Computed values

| crystal | symmetry | system | theory | remark | result | experiment |
|---|---|---|---|---|---|---|
| Ta2Ni9Zn | I4/mmm, tetragonal | - | PBEsol | - | calculated density 11.45 g cm⁻³; DOS at EF 0.46 per eV per atom | - |
| MnSnO4 | P21/c, monoclinic | - | r2SCAN+U | - | calculated density 6.17 g cm⁻³; energy relative to competing phases 42 meV/atom | - |
| SrAuBi | F-43m, cubic | - | r2SCAN | - | cell volume per atom 30.3 Å3/atom | SrAuBi (P63/mmc): volume = 28.80 Å³/atom (diffraction) |
| LiZnTlSb2 | Fmm2, orthorhombic | - | r2SCAN | - | E_f -0.13 eV/atom | - |
| ordered Hf0.5Ti0.5S | P-6m2, hexagonal | - | r2SCAN | - | calculated VBM–CBM gap 0.00 eV | - |
| LiBe2(BO3)F2 | P1 | - | HSE06 | - | calculated minimum direct energy gap 8.49 eV | - |
| V7O15 | P1, triclinic | - | r2SCAN+U | the magnetic order is undecided | magnetic moment per atom 0.00 μB per atom | - |
| BaCoMnS4 | I-4, tetragonal | - | r2SCAN | - | E_f -1.13 eV/atom | - |
| SrCa5Sn3 | Imm2, orthorhombic | - | r2SCAN | - | E_f -0.74 eV/atom | - |
| KTaWO6 | R3, rhombohedral | without spin polarization | r2SCAN | - | E_f -2.61 eV/atom | - |
| gamma-LiBO2 | - | gap: G0W0, wavelength: 589, thickness: 500 | r2SCAN with independent particles and G0W0's gap, where absorption reaches 1 per μm | by direct transitions alone, 1.09 eV above the indirect gap | threshold energy hν for an absorption coefficient of 1 per micron 11.92 eV | - |
| full-Heusler Co2CrAl | - | - | r2SCAN | - | max. atomic moment 1.54 μB; saturation magnetic polarisation Js 0.77 T; modulus of the electron spin polarization P(EF) 97 %; energy gain of the FM state over the most stable alternative spin configuration 33 meV per magnetic atom | saturation moment per atom = 0.388 μB (at 4.2 or 5 K) |
| Na2BaSn | Fm-3m | - | r2SCAN | - | calculated VBM–CBM gap 0.00 eV | - |
| CsTh2Te6 | Amm2, orthorhombic | - | r2SCAN+rVV10 | - | cell volume per atom 38.1 Å3/atom | - |
| Rb2La2ZnS5 | P3m1, trigonal | - | HSE06 | - | calculated VBM–CBM gap 3.19 eV | - |
| YNiSn | F-43m | no spin | r2SCAN | - | calculated density 6.76 g cm⁻³; atomisation energy per atom 4.64 eV/atom; DOS at EF 1.35 per eV per atom | - |
| EuMnB4 | Cmmm, orthorhombic | - | r2SCAN | - | cell volume per atom 10.1 Å3/atom | - |
| LiGdSe2 | R-3m, rhombohedral | - | r2SCAN | - | E_f -1.92 eV/atom | - |
| CsHgOF | C2/m, monoclinic | - | HSE06 | - | E_f -1.45 eV/atom | - |
| Li2WS4 | I-4, tetragonal | - | r2SCAN | - | calculated density 3.30 g cm⁻³; energy relative to competing phases 78 meV/atom; atomisation energy per atom 4.24 eV/atom | - |
| Sr3Ni2O5Cl2 | I4/mmm, tetragonal | - | HSE06 | - | calculated VBM–CBM gap 0.00 eV | - |
| Sr2Mn2FeCuP4 | Pccm, orthorhombic | - | r2SCAN | - | calculated VBM–CBM gap 0.00 eV | - |
| Mn2F7 | P21 | - | r2SCAN+U | - | calculated VBM–CBM gap 1.42 eV | - |
| Nb7Rh6 | R-3m, rhombohedral | - | r2SCAN | - | magnetic moment per atom 0.00 μB per atom | - |
| RbLuS2 | R-3m, rhombohedral | - | r2SCAN+rVV10 | - | bulk modulus K 51 GPa | - |
| Tb4O4BrCl3 | P4mm, tetragonal | - | PBE | 4f moments left out | magnetic moment per atom 0.00 μB per atom | - |
| Yb3O4Br | Cmcm, orthorhombic | - | r2SCAN+rVV10 | the magnetic order is undecided | max. atomic moment 0.95 μB; saturation magnetic polarisation Js 0.27 T; energy gain of the FM state over the most stable alternative spin configuration 1 meV per magnetic atom | - |
| SiHCl3 | Pnma | - | r2SCAN+rVV10 | - | cell volume per atom 23.8 Å3/atom | - |
| ilmenite LiNbO3 | - | - | r2SCAN+rVV10 | - | bulk modulus K 95 GPa | LiNbO3 (R3c): bulk modulus = 112 GPa |
| RbLiSb2O6 | P-31m | - | r2SCAN | - | E_f -1.81 eV/atom | - |
| Hf2Br6Cl | C2 | gap: HSE06, wavelength: 589, thickness: 500 | r2SCAN+rVV10 with independent particles and HSE06's gap | - | high-frequency dielectric constant ε∞ in the independent-particle approximation 4.96 | - |
| β-BaB2O4 | - | - | r2SCAN | - | cell volume per atom 13.8 Å3/atom | volume = 13.73 Å³/atom (293 K, diffraction) |